* BeZnSeTe (space group P3m1, no. 156), at a pressure of 1 GPa: PBEsol Tr(κ$_L$)/3 at room temperature 22.17 W/(m K), lattice thermal conductivity κ$_⊥$ (normal to c) at room temperature 23.90 W/(m K), c-axis lattice thermal conductivity at room temperature 18.71 W/(m K), lattice thermal conductivity (κ$_{xx}$ + κ$_{yy}$ + κ$_{zz}$)/3 at room temperature with one isotope per element 24.42 W/(m K)
* MgO (magnesium oxide) (space group P4$_2$/mnm, no. 136), -0.5% axial strain in the [110] direction: PET-OMAD-S (machine-learned potential) Tr(κ$_L$)/3 at room temperature 65.07 W/(m K), lattice thermal conductivity κ$_⊥$ (normal to c) at room temperature 58.28 W/(m K), c-axis lattice thermal conductivity at room temperature 78.63 W/(m K), lattice thermal conductivity (κ$_{xx}$ + κ$_{yy}$ + κ$_{zz}$)/3 at room temperature with one isotope per element 70.22 W/(m K); vs experiment: unstrained MgO (cubic, Fm-3m): thermal conductivity 37.7 W/(m K) (311 K), thermal conductivity 36 W/(m K)
* ordered Mg$_{0.75}$Zn$_{0.25}$O (space group Imm2, no. 44), at a pressure of 4 GPa: PET-OMat-S (machine-learned potential) Tr(κ$_L$)/3 at room temperature 24.21 W/(m K), lattice thermal conductivity (κ$_{xx}$ + κ$_{yy}$ + κ$_{zz}$)/3 at room temperature with one isotope per element 25.14 W/(m K)
* cesium sodium copper oxide CsNa$_2$CuO$_2$ (space group I4/mmm, no. 139): r2SCAN Tr(κ$_L$)/3 at room temperature 2.050 W/(m K), lattice thermal conductivity κ$_⊥$ (normal to c) at room temperature 2.441 W/(m K), c-axis lattice thermal conductivity at room temperature 1.269 W/(m K), lattice thermal conductivity (κ$_{xx}$ + κ$_{yy}$ + κ$_{zz}$)/3 at room temperature with one isotope per element 2.054 W/(m K)
* Sr$_2$CuO$_2$Br (space group R-3m, no. 166): PET-MAD-S 1.6+D3(BJ) (machine-learned potential) Tr(κ$_L$)/3 at room temperature 5.659 W/(m K), lattice thermal conductivity κ$_⊥$ (normal to c) at room temperature 5.945 W/(m K), c-axis lattice thermal conductivity at room temperature 5.085 W/(m K), lattice thermal conductivity (κ$_{xx}$ + κ$_{yy}$ + κ$_{zz}$)/3 at room temperature with one isotope per element 5.726 W/(m K)
* ZrS$_2$ (zirconium disulfide) (space group P6$_3$mc, no. 186): r2SCAN+D3(BJ) Tr(κ$_L$)/3 at room temperature 11.04 W/(m K), lattice thermal conductivity κ$_⊥$ (normal to c) at room temperature 15.24 W/(m K), c-axis lattice thermal conductivity at room temperature 2.640 W/(m K), lattice thermal conductivity (κ$_{xx}$ + κ$_{yy}$ + κ$_{zz}$)/3 at room temperature with one isotope per element 11.23 W/(m K); vs experiment: ZrS2 (P-3m1): thermal conductivity 2.22 W/(m K)
* ordered Mg$_{0.5}$Zn$_{0.5}$O (space group Cmmm, no. 65): r2SCAN Tr(κ$_L$)/3 at room temperature 27.75 W/(m K), lattice thermal conductivity (κ$_{xx}$ + κ$_{yy}$ + κ$_{zz}$)/3 at room temperature with one isotope per element 29.46 W/(m K)
* LaYO$_3$ (lanthanum yttrium oxide) (space group P3m1, no. 156), m/n superlattice, m = 1, n = 1: r2SCAN Tr(κ$_L$)/3 at room temperature 4.839 W/(m K), lattice thermal conductivity κ$_⊥$ (normal to c) at room temperature 4.769 W/(m K), c-axis lattice thermal conductivity at room temperature 4.979 W/(m K), lattice thermal conductivity (κ$_{xx}$ + κ$_{yy}$ + κ$_{zz}$)/3 at room temperature with one isotope per element 4.840 W/(m K)
* chalcostibite copper antimony disulfide (space group Pnma, no. 62), at a pressure of 8 GPa: PET-OMat-S (machine-learned potential) Tr(κ$_L$)/3 at room temperature 3.521 W/(m K), lattice thermal conductivity (κ$_{xx}$ + κ$_{yy}$ + κ$_{zz}$)/3 at room temperature with one isotope per element 3.538 W/(m K); vs experiment: CuSbS2 (Pnma) at ambient pressure: thermal conductivity 1.5 W/(m K) (300 K)
* Mg$_3$BN$_3$ (magnesium boron nitride) (space group P4/mmm, no. 123), -2.4% axial strain in the [110] direction: PET-OMat-S (machine-learned potential) Tr(κ$_L$)/3 at room temperature 12.90 W/(m K), lattice thermal conductivity κ$_⊥$ (normal to c) at room temperature 14.72 W/(m K), c-axis lattice thermal conductivity at room temperature 9.278 W/(m K), lattice thermal conductivity (κ$_{xx}$ + κ$_{yy}$ + κ$_{zz}$)/3 at room temperature with one isotope per element 13.25 W/(m K)
* ZnRh$_2$O$_4$ (zinc rhodium oxide) (space group Fd-3m, no. 227): PET-MAD-S 1.6 (machine-learned potential) Tr(κ$_L$)/3 at room temperature 42.58 W/(m K), lattice thermal conductivity (κ$_{xx}$ + κ$_{yy}$ + κ$_{zz}$)/3 at room temperature with one isotope per element 44.48 W/(m K)
* gallium aluminum oxide GaAlO$_3$ (space group R3m, no. 160), at a pressure of 2 GPa: rev-vdW-DF2 (remark: doubtful) Tr(κ$_L$)/3 at room temperature 6.125 W/(m K), lattice thermal conductivity κ$_⊥$ (normal to c) at room temperature 5.853 W/(m K), lattice thermal conductivity (κ$_{xx}$ + κ$_{yy}$ + κ$_{zz}$)/3 at room temperature with one isotope per element 6.143 W/(m K)
* Bi$_2$O$_2$Se (bismuth oxyselenide) (space group I4/mmm, no. 139), -3% (110) biaxial strain: PET-MAD-S 1.6 (machine-learned potential) Tr(κ$_L$)/3 at room temperature 3.605 W/(m K), lattice thermal conductivity κ$_⊥$ (normal to c) at room temperature 4.297 W/(m K), c-axis lattice thermal conductivity at room temperature 2.222 W/(m K), lattice thermal conductivity (κ$_{xx}$ + κ$_{yy}$ + κ$_{zz}$)/3 at room temperature with one isotope per element 3.644 W/(m K); vs experiment: unstrained Bi2O2Se (I4/mmm): thermal conductivity 1 W/(m K) (polycrystal, 295 K, measured total); unstrained Bi2O2Se (I4/mmm): thermal conductivity 1.74 W/(m K) (single crystal, in the basal plane, 300 K, frequency-domain thermoreflectance), thermal conductivity 0.92 W/(m K) (single crystal, along c, 300 K, frequency-domain thermoreflectance)
* KS (dipotassium disulfide) (space group P-6m2, no. 187): PET-OMAD-S (machine-learned potential) Tr(κ$_L$)/3 at room temperature 0.890 W/(m K), lattice thermal conductivity κ$_⊥$ (normal to c) at room temperature 0.995 W/(m K), c-axis lattice thermal conductivity at room temperature 0.679 W/(m K), lattice thermal conductivity (κ$_{xx}$ + κ$_{yy}$ + κ$_{zz}$)/3 at room temperature with one isotope per element 0.891 W/(m K)
* Al$_3$PSb$_2$ (space group P3m1, no. 156): PET-OMAD-S (machine-learned potential) Tr(κ$_L$)/3 at room temperature 18.43 W/(m K), lattice thermal conductivity κ$_⊥$ (normal to c) at room temperature 20.45 W/(m K), c-axis lattice thermal conductivity at room temperature 14.39 W/(m K), lattice thermal conductivity (κ$_{xx}$ + κ$_{yy}$ + κ$_{zz}$)/3 at room temperature with one isotope per element 18.66 W/(m K)
* CaI$_2$ (calcium iodide) (space group R-3m, no. 166): rev-vdW-DF2 (remark: doubtful: two programs disagree under rev-vdW-DF2) Tr(κ$_L$)/3 at room temperature 2.154 W/(m K), lattice thermal conductivity κ$_⊥$ (normal to c) at room temperature 2.862 W/(m K), c-axis lattice thermal conductivity at room temperature 0.737 W/(m K), lattice thermal conductivity (κ$_{xx}$ + κ$_{yy}$ + κ$_{zz}$)/3 at room temperature with one isotope per element 2.161 W/(m K)
* c-boron nitride: PBEsol Tr(κ$_L$)/3 at room temperature 874.3 W/(m K), lattice thermal conductivity (κ$_{xx}$ + κ$_{yy}$ + κ$_{zz}$)/3 at room temperature with one isotope per element 1839 W/(m K); vs experiment: thermal conductivity 6 W/(cm K), or 600 W/(m K) (cubic, polycrystal)
* MgSiO3 (space group C2/m), +1.6% biaxial strain in the (001) plane: PET-OMAD-S+D3(BJ) (machine-learned potential) Tr(κ$_L$)/3 at room temperature 24.32 W/(m K), lattice thermal conductivity (κ$_{xx}$ + κ$_{yy}$ + κ$_{zz}$)/3 at room temperature with one isotope per element 24.80 W/(m K); vs experiment: unstrained MgSiO3 (enstatite, Pbca): thermal conductivity 4.47 W/(m K) (293 K)
* Be$_8$SeO$_7$ (space group P3m1, no. 156): PET-OMAD-S (machine-learned potential) Tr(κ$_L$)/3 at room temperature 17.22 W/(m K), lattice thermal conductivity κ$_⊥$ (normal to c) at room temperature 15.89 W/(m K), c-axis lattice thermal conductivity at room temperature 19.87 W/(m K), lattice thermal conductivity (κ$_{xx}$ + κ$_{yy}$ + κ$_{zz}$)/3 at room temperature with one isotope per element 17.87 W/(m K)
* ordered MgTe$_{0.5}$Se$_{0.5}$ (space group Pmc2$_1$, no. 26): PBEsol Tr(κ$_L$)/3 at room temperature 6.597 W/(m K), lattice thermal conductivity (κ$_{xx}$ + κ$_{yy}$ + κ$_{zz}$)/3 at room temperature with one isotope per element 6.838 W/(m K)
* ordered In$_{0.625}$Ga$_{0.375}$P (space group R3m, no. 160): PET-OMAD-S (machine-learned potential) Tr(κ$_L$)/3 at room temperature 25.12 W/(m K), lattice thermal conductivity κ$_⊥$ (normal to c) at room temperature 27.68 W/(m K), c-axis lattice thermal conductivity at room temperature 20.01 W/(m K), lattice thermal conductivity (κ$_{xx}$ + κ$_{yy}$ + κ$_{zz}$)/3 at room temperature with one isotope per element 25.50 W/(m K)
* SrCaO2 (space group P4/nmm), 4 + 4 superlattice: PBEsol Tr(κ$_L$)/3 at room temperature 6.049 W/(m K), lattice thermal conductivity κ$_⊥$ (normal to c) at room temperature 6.406 W/(m K), c-axis lattice thermal conductivity at room temperature 5.335 W/(m K), lattice thermal conductivity (κ$_{xx}$ + κ$_{yy}$ + κ$_{zz}$)/3 at room temperature with one isotope per element 6.069 W/(m K)
* 3R-YCuO$_2$: PET-OMat-S (machine-learned potential) Tr(κ$_L$)/3 at room temperature 18.50 W/(m K), lattice thermal conductivity κ$_⊥$ (normal to c) at room temperature 15.45 W/(m K), c-axis lattice thermal conductivity at room temperature 24.60 W/(m K), lattice thermal conductivity (κ$_{xx}$ + κ$_{yy}$ + κ$_{zz}$)/3 at room temperature with one isotope per element 18.63 W/(m K)
* ordered Sc$_{0.5}$In$_{0.5}$N (space group R-3m, no. 166), at a pressure of 8 GPa: PET-MAD-S 1.6 (machine-learned potential) Tr(κ$_L$)/3 at room temperature 22.50 W/(m K), lattice thermal conductivity κ$_⊥$ (normal to c) at room temperature 24.60 W/(m K), c-axis lattice thermal conductivity at room temperature 18.29 W/(m K), lattice thermal conductivity (κ$_{xx}$ + κ$_{yy}$ + κ$_{zz}$)/3 at room temperature with one isotope per element 22.53 W/(m K)
* B$_7$N$_5$P$_2$ (space group I-4m2, no. 119), at a pressure of 5 GPa: PET-OMat-S+D3(BJ) (machine-learned potential) Tr(κ$_L$)/3 at room temperature 185.4 W/(m K), lattice thermal conductivity κ$_⊥$ (normal to c) at room temperature 232.3 W/(m K), lattice thermal conductivity (κ$_{xx}$ + κ$_{yy}$ + κ$_{zz}$)/3 at room temperature with one isotope per element 212.0 W/(m K)
* indium gallium arsenide InGa$_2$As$_3$ (space group P6$_3$mc, no. 186): PET-OMAD-S (machine-learned potential) Tr(κ$_L$)/3 at room temperature 13.23 W/(m K), lattice thermal conductivity κ$_⊥$ (normal to c) at room temperature 14.46 W/(m K), c-axis lattice thermal conductivity at room temperature 10.77 W/(m K), lattice thermal conductivity (κ$_{xx}$ + κ$_{yy}$ + κ$_{zz}$)/3 at room temperature with one isotope per element 13.34 W/(m K)
* ordered Sn$_{0.5}$Si$_{0.5}$O$_2$ (space group Cmmm, no. 65), +3% shear deformation between [001] and [010]: PET-OMat-S (machine-learned potential) Tr(κ$_L$)/3 at room temperature 21.43 W/(m K), lattice thermal conductivity (κ$_{xx}$ + κ$_{yy}$ + κ$_{zz}$)/3 at room temperature with one isotope per element 22.15 W/(m K)
* SiSSe (space group Cmmm, no. 65), at a pressure of 2 GPa: PET-MAD-S 1.6+D3(BJ) (machine-learned potential) Tr(κ$_L$)/3 at room temperature 10.69 W/(m K), lattice thermal conductivity (κ$_{xx}$ + κ$_{yy}$ + κ$_{zz}$)/3 at room temperature with one isotope per element 11.31 W/(m K)
* wurtzite gallium arsenide, -1% (11-20) biaxial strain: PET-OMAD-S (machine-learned potential) Tr(κ$_L$)/3 at room temperature 28.20 W/(m K), lattice thermal conductivity κ$_⊥$ (normal to c) at room temperature 28.27 W/(m K), c-axis lattice thermal conductivity at room temperature 28.05 W/(m K), lattice thermal conductivity (κ$_{xx}$ + κ$_{yy}$ + κ$_{zz}$)/3 at room temperature with one isotope per element 28.63 W/(m K); vs experiment: unstrained GaAs (F-43m): thermal conductivity 0.46 W/(cm K) (300 K); unstrained GaAs (zincblende, F-43m): thermal conductivity 0.45 W/(cm K), or 45 W/(m K)
* ordered AlP$_{0.5}$Sb$_{0.5}$ (space group Pmc2$_1$, no. 26), at a pressure of 6 GPa: PET-MAD-S 1.6 (machine-learned potential) Tr(κ$_L$)/3 at room temperature 26.96 W/(m K), lattice thermal conductivity (κ$_{xx}$ + κ$_{yy}$ + κ$_{zz}$)/3 at room temperature with one isotope per element 27.37 W/(m K)
* gallium aluminum nitride Ga$_2$AlN$_3$ (space group Cmc2$_1$, no. 36): PET-OMat-S (machine-learned potential) Tr(κ$_L$)/3 at room temperature 96.59 W/(m K), lattice thermal conductivity (κ$_{xx}$ + κ$_{yy}$ + κ$_{zz}$)/3 at room temperature with one isotope per element 101.7 W/(m K)
* β-strontium cyanamide: PET-OMat-S (machine-learned potential) Tr(κ$_L$)/3 at room temperature 6.040 W/(m K), lattice thermal conductivity κ$_⊥$ (normal to c) at room temperature 5.925 W/(m K), c-axis lattice thermal conductivity at room temperature 6.268 W/(m K), lattice thermal conductivity (κ$_{xx}$ + κ$_{yy}$ + κ$_{zz}$)/3 at room temperature with one isotope per element 6.056 W/(m K)